Q: What does PBEsol give for Ru₂LaGeSi in I4mm?
A: The E_form is -0.8 eV per atom.

Task: estimate the MACE-MPA-0 (machine-learned potential) result for ScMnPt2 in P4/mmm.
Answer: E_form -0.9 eV per atom

Task: estimate the MACE-MPA-0 (machine-learned potential) result for Pb₂MgSbBi in Cmc2₁.
Answer: E_form -0.1 eV per atom

Task: estimate the r2SCAN result for Zn₅Sn₂S₇ in R3m.
Answer: E_form -0.8 eV per atom

Task: estimate the PET-OMAD-S (machine-learned potential) result for PbHg3S2Se2 in Pmm2 (Amm2 order).
Answer: E_form -0.2 eV per atom

Task: estimate the HSE06+D3(BJ) result for C₄₂H₂₄N₁₆Te₂ in P-1 (remark: doubtful: the cell isn't fully relaxed).
Answer: E_form 0.2 eV per atom

Q: What does r2SCAN give for ZnCu₂GeS₃Te in Aem2?
A: The E_form is -0.4 eV per atom.

Q: What does r2SCAN give for GaCoRhHf in F-43m (remark: doubtful: it includes the strain energy of another functional's geometry)?
A: The E_form is -0.7 eV per atom.

In experiments on Ca3SiO5 (phase not stated), the formation enthalpy is -2931 kJ/mol (298 K).
Task: estimate the rev-vdW-DF2 result for Ca₃SiO₅ in I4/mcm (remark: doubtful: it includes the strain energy of another functional's geometry).
Answer: E_form -3.2 eV per atom

Task: estimate the PBEsol result for FeGaCu₂O₄ in P-6m2 (remark: doubtful).
Answer: E_form -1.2 eV per atom

Task: estimate the r2SCAN result for Hg3Sn2S2Te3 in R3m.
Answer: E_form -0.1 eV per atom

Task: estimate the BEEF-vdW result for CaCu3Si2 in P6/mmm (remark: doubtful: it includes the strain energy of another functional's geometry).
Answer: E_form -0.2 eV per atom

Q: What does MS1 give for FeRbF₆ in R-3?
A: The E_form is -2.2 eV per atom.

Task: estimate the SevenNet-l3i5 (machine-learned potential) result for MgCaLi₂F₆ in R3.
Answer: E_form -3.4 eV per atom

Q: What does r2SCAN give for Cu₂Y₂S in P-6m2?
A: The E_form is -1.0 eV per atom.

Q: What does PBEsol give for AgAlBa₂O₄ in P4/mmm?
A: The E_form is -2.4 eV per atom.

Task: estimate the PET-OMat-S (machine-learned potential) result for MgAuPd₂ in P4₂/mmc.
Answer: E_form -0.5 eV per atom

Q: What does PBEsol give for CuAgCa₂As₂ in P-6m2?
A: The E_form is -0.8 eV per atom.

Q: What does PBEsol give for SnFeCaSrO₆ in F-43m?
A: The E_form is -2.1 eV per atom.

Task: estimate the LDA result for Zn₄P₆N₁₂O in I-43m.
Answer: E_form -1.0 eV per atom

Task: estimate the optB86b-vdW result for NaInGa4Se8 in P-42m (remark: doubtful: it includes the strain energy of another functional's geometry).
Answer: E_form -0.6 eV per atom

Q: What does PET-OMat-S (machine-learned potential) give for Rh₂CrCd in P4/mmm?
A: The E_form is -0.1 eV per atom.

Experiment gives CH2N4 (P1) a formation enthalpy of 237.1 kJ/mol, or 0.3511 eV/atom (quoted from the NIST WebBook).
Task: estimate the PET-OMat-S+D3(BJ) (machine-learned potential) result for CH₂N₄ in P1.
Answer: E_form 0.0 eV per atom

Q: What does r2SCAN give for Nb₃TaN₄ in C2/c?
A: The E_form is -1.3 eV per atom.